Crystal & Symmetry & Case & Theory & Result & observed \\
\hline
cadmium aluminum selenide & I4$_{1}$/amd & - & PBE0@PBE & calculated widest gap near the Fermi level 3.101 eV; calculated gap between filled and empty levels 3.101 eV & CdAl2Se4 (I-4): optical gap = 2.95 eV (assuming a direct transition, at room temperature, by optical transmittance and reflectance, on a single crystal) \\
AlGa2PAs2 & Imm2 & (100) surface, 8.0 Å film & PBE & mean distance to the nearest neighbour 2.397 Å; distance between the film's outermost nuclei 6.584 Å; shortest distance between two atoms 2.351 Å & - \\